Computed values

Q: What does mBEEF give for PbHg2ZnS4 [I-42m]?
A: The energy of formation is -0.38 eV per atom.

Q: What does TM give for SiC [Cm] (under an applied pressure of 3 GPa)?
A: The density of states within about 0.2 eV of the Fermi level is 0.163 states/eV per atom.

Q: What does LDA+U give for TiO2 [Pna21] (-1% uniaxial strain along [010])?
A: The volume is 24.4 Å³ per atom.
Experimentally, unstrained TiO2 (P42/mnm) has a volume of 10.39 Å³/atom (300 K, diffraction).

Q: What does PBEsol give for L10 TaIr (uniaxial strain ∥ [100]: +1%)?
A: The volume is 15.7 Å³ per atom.
Experiment gives unstrained TaIr (Pmma) a volume of 15.47 Å³/atom (diffraction).

Task: estimate the r2SCAN result for LiLaScCd [F4̄3m].
Answer: volume 26.0 Å³ per atom

Q: What does PBEsol give for MgCdZn₅Se₇ [R3m]?
A: The volume is 23.6 Å³ per atom.

Task: estimate the vdW-DF2 result for HfPtSe₃Te [P3m1].
Answer: volume 28.4 Å³ per atom

Q: What does r²SCAN+D3(BJ) give for Fr₂KBr₃ [P3̄m1]?
A: The volume is 45.0 Å³ per atom.

Q: What does PBEsol give for ordered Sc₀.₅In₀.₂₅Al₀.₂₅N [R3̄m]?
A: The elastic constant C13 is 102.3 GPa, the elastic constant C33 is 423.6 GPa, the elastic constant C44 is 108.2 GPa, the Poisson's ratio (Hill average) is 0.254, the longitudinal speed of sound in a polycrystal is 8.299 km/s and the transverse speed of sound in a polycrystal is 4.768 km/s.

Task: estimate the BLYP result for Au₅SiP [P4/mmm].
Answer: density of states within about 0.2 eV of the Fermi level 0.274 states/eV per atom

Task: estimate the PET-MAD-S 1.6 (machine-learned potential) result for Al₃GaN₃P [Cm].
Answer: longitudinal speed of sound in a polycrystal 8.697 km/s, transverse speed of sound in a polycrystal 4.924 km/s and elastic Debye temperature 698.0 K

Task: estimate the LDA result for ordered CsNa₁.₅Li₀.₅P [Pm].
Answer: volume 27.9 Å³ per atom

Task: estimate the PET-MAD-S 1.6 (machine-learned potential) result for WRu₂Si [P4/mmm].
Answer: bulk modulus 255 GPa

Q: What does PBEsol give for ordered Sr₀.₅Ca₀.₅HfN₂ [P4mm] (-0.8% equibiaxial strain in (001))?
A: The lowest optical phonon at the zone centre (negative if imaginary) is -64.17 cm⁻¹, the mean electronic relative permittivity is 6.811, the long-wavelength refractive index (mean over directions) is 2.610 and the birefringence (extraordinary less ordinary index) is 0.011.

Task: estimate the r²SCAN+SOC result for Cu6SnWSeS7 [R3m].
Answer: energy of mixing from Cu6SnWSe8 and Cu6SnWS8 in the F-43m structure 0.680 meV/atom

Task: estimate the r2SCAN result for CsTl₂InBr₄ [P2/m] (keeping the RbTl₂InBr₄ lattice).
Answer: lowest optical phonon at the zone centre (negative if imaginary) -36.00 cm⁻¹, mean electronic relative permittivity 4.202 and long-wavelength refractive index (mean over directions) 2.050

Task: estimate the BLYP result for LiZrCu₄ [F4̄3m].
Answer: volume 14.7 Å³ per atom

Task: estimate the WC result for In2AlGaS4 [P1] (remark: doubtful: it includes the strain energy of another functional's geometry).
Answer: energy of formation -0.66 eV per atom

Q: What does HSE06 give for BaZrP₂ [R3̄m] (remark: without LO-TO splitting)?
A: The top optical phonon is 316 cm⁻¹.

Task: estimate the PBEsol result for Li₄HF₃ [Pm3̄m] (shear strain of +0.75% between the [110] and [001] directions).
Answer: energy relative to the unstrained cell 0.082 meV/atom and shear stress 0.433 GPa

Q: What does PBEsol give for ordered Mg₀.₅Zn₀.₅Rh [Fm3̄m]?
A: The electron-phonon coupling constant λ is 0.252 and the electrons' mean free path at 300 K is 12.10 nm.

Task: estimate the r2SCAN result for BaAu [P63/mmc].
Answer: density 6.674 g/cm³, mean distance to the nearest neighbour 3.119 Å, lattice constant a 4.875 Å, lattice constant c 16.16 Å and mean distance from Au to its 3 nearest neighbours 2.815 Å

Q: What does r2SCAN give for Cs₃VO₄ [Imm2]?
A: The mean electron mass is 0.76 electron masses.

Task: estimate the r²SCAN+D3(BJ) result for Cu2MgSiO4 [C2/m].
Answer: volume 10.0 Å³ per atom